First-principles data

Crystal & Symmetry & Case & Functional & Remark & Result & lab value \\
\hline
molybdenum (Mo) & - & (110) slab, 4.5 Å film & PBEsol & - & WF 4.5 eV & work function 4.95 eV ((110) face) \\
TaWMo & - & (010) film, about 14 Å thick (on the ordered crystal's own axes), with Ru for the outermost Mo & AM05 & - & DOS near E$_{F}$ (about ±0.2 eV) 0.648 states/eV per atom & - \\
monoclinic VTa$_{2}$C$_{3}$ & C2/m & Mo-for-Ta substitution, 1 in 10 & r2SCAN & - & ΔE$_{sub}$ 1.4 eV & - \\
WGeSi & - & (100) thin film, about 8 Å thick, with Pd for the outermost Ge & PBEsol & - & average nearest-neighbor distance ⟨d$_{NN}$⟩ 2.581 Å; thickness excluding van der Waals radii 6.698 Å; substituent–host nearest-neighbor distance in the film 2.629 Å & - \\
ThTe2I2 & C2/m & sheet, 2 layers & rVV10 & - & CBM depth below vacuum 4.6 eV & - \\
InTe & C2/m & (110) surface, 8.3 Å film & PBEsol & - & surface energy σ 0.2 J m-2 & - \\
P-copper tungsten sulfide & - & two-dimensional (2D) nanosheet, 3 layers & vdW-DF-cx & - & CBM depth below vacuum 4.3 eV & - \\
monoclinic ZnNiS$_{4}$ & P2$_{1}$/c & - & PBEsol & - & mean atomic volume 16 Å³/atom & - \\
monoclinic ordered Sn$_{0.5}$Ge$_{0.5}$Se$_{0.5}$Te$_{0.25}$S$_{0.25}$ & Pm & - & GW (G0W0 from PBE) & - & calculated E$_{gap}$ 0.7 eV & - \\
cubic PdPtSi (110) surface & F$\bar{4}$3m & 10.1 Å film & PBE & - & WF 5.0 eV & - \\
spinel CdIn2O4 & Fd-3m & - & PBE & - & calculated E$_{gap}$ 0.9 eV & - \\
C14 Co$_{2}$Ta (10$\bar{1}$0) surface & P6$_{3}$/mmc & 8.1 Å film & EAM (force field) & - & surface energy σ 2.3 J m-2 & - \\
rutile CrO2 & P42/mnm & (100) surface, 8.8 Å film & PBEsol & - & average nearest-neighbor distance ⟨d$_{NN}$⟩ 1.826 Å; distance between the top and bottom atomic planes of the slab 8.420 Å; minimum interatomic distance 1.764 Å & - \\
cubic ordered Al$_{0.25}$Ga$_{0.75}$As & Pm$\bar{3}$m & Cd-for-Al substitution, 1 in 4 & PBEsol & - & a 5.312 Å; avg. dopant–NN distance (6 neighbors) 2.768 Å; relative change in volume per atom 1.211 % & - \\
tetragonal InCr$_{2}$ (100) surface & I4/mmm & 9.0 Å film & r2SCAN+rVV10 & - & calculated E$_{gap}$ 0.0 eV & - \\
BaSrTiVO6 & Pmmm & - & PBE & - & theoretical density 5.659 g/cm3; average nearest-neighbor distance ⟨d$_{NN}$⟩ 2.125 Å; a 3.936 Å; unit cell dimension b 5.594 Å; c-axis lattice parameter 5.594 Å; mean bond length at the Sr site for 12-fold coordination 2.779 Å & - \\
SrZn2Si2 & Imm2 & (010) surface, 4.4 Å film & PBE & - & WF 3.8 eV & - \\
orthorhombic NbTi$_{2}$CN$_{2}$ (001) surface & Immm & 13.7 Å film & PBE & - & calculated E$_{gap}$ 0.0 eV & - \\
Cu12AlZnBi2 & P-6m2 & - & PBEsol & - & theoretical density 9.649 g/cm3; average nearest-neighbor distance ⟨d$_{NN}$⟩ 2.555 Å; a 5.492 Å; c-axis lattice parameter 8.385 Å; mean bond length at the Al site for 12-fold coordination 2.686 Å; mean bond length at the Zn site for 12-fold coordination 2.688 Å & - \\
rhombohedral TaZrC$_{2}$ & R$\bar{3}$m & - & PBE & doubtful: it includes the strain energy of another functional's geometry & ΔH$_{f}$ -0.9 eV per atom & - \\
trigonal GeSi$_{3}$C$_{3}$Sn (11$\bar{2}$0) surface & P3m1 & 8.3 Å film & r2SCAN & - & surface energy σ 0.9 J m-2 & - \\
orthorhombic TaTiSi$_{4}$ & F222 & - & LDA & - & DOS near E$_{F}$ (about ±0.2 eV) 0.249 states/eV per atom & - \\
orthorhombic Ti$_{4}$CN & Cmmm & - & PBE & - & DOS near E$_{F}$ (about ±0.2 eV) 0.584 states/eV per atom & - \\
GeBiSbTe4 & - & neutral Te vacancy (next to 3 Bi and 3 Ge) in a sheet, 28-atom cell & LDA & doubtful & IP 5.3 eV & - \\
orthorhombic ordered Mg$_{0.5}$Cd$_{0.5}$S$_{0.5}$Se$_{0.5}$ & Pmm2 & - & PBE0@PBE & - & calculated E$_{gap}$ 3.3 eV & - \\
trigonal ordered CuS$_{0.5}$Se$_{0.5}$ & P3m1 & - & LDA & - & DOS near E$_{F}$ (about ±0.4 eV) 0.361 states/eV per atom & - \\
α-MoB2 & P6/mmm & (11-20) surface, 7.6 Å film & r2SCAN & - & DOS near E$_{F}$ (about ±0.2 eV) 0.616 states/eV per atom & - \\
monoclinic SnSi$_{2}$O$_{6}$ & C2 & - & TPSS & - & calculated E$_{gap}$ 3.5 eV & - \\
tetragonal ordered MgTe$_{0.5}$Se$_{0.5}$ & P$\bar{4}$m2 & Br-for-Te substitution, 1 in 8 & LDA & doubtful & total magnetic moment per cell 0.500 μB; largest atomic spin magnetic moment 0.047 μB & - \\
θ-tantalum nitride & P$\bar{6}$m2 & - & LDA & - & DOS near E$_{F}$ (about ±0.4 eV) 0.059 states/eV per atom & - \\
BiSbSe3 & R3m & sheet, 2 layers & HSE06 & doubtful & IP 5.6 eV & - \\
HfNbCN & P-6m2 & - & PBE & - & DOS near E$_{F}$ (about ±0.2 eV) 0.385 states/eV per atom; ⟨v$_{F}$⟩ 6.015 10⁵ m/s & - \\